DFT results

Compound  Symmetry  Functional  Energy of formation [eV per atom]  expt.
orthorhombic Ca2Si  Pnma  r2SCAN+rVV10  -0.56  formation enthalpy = -168 kJ/mol (powder, 298 K, Knudsen effusion mass spectrometry and microbalance)
cesium acetylide  No. 71  r2SCAN+rVV10  0.18  -
Ti2Pd2In  P4/mbm  r2SCAN  -0.54  -
CrB-type AlHf  -  r2SCAN  -0.46  formation enthalpy = -79.79 kJ/mol (direct synthesis calorimetry)
Cs2Te·3H2O  No. 156  r2SCAN  -1.10  -
TlGaS2O8  No. 150  r2SCAN  -1.53  -
Ga4Ba7Sb9  No. 59  r2SCAN+rVV10  -0.97  -
barium perrhenate  No. 164  r2SCAN  -2.17  -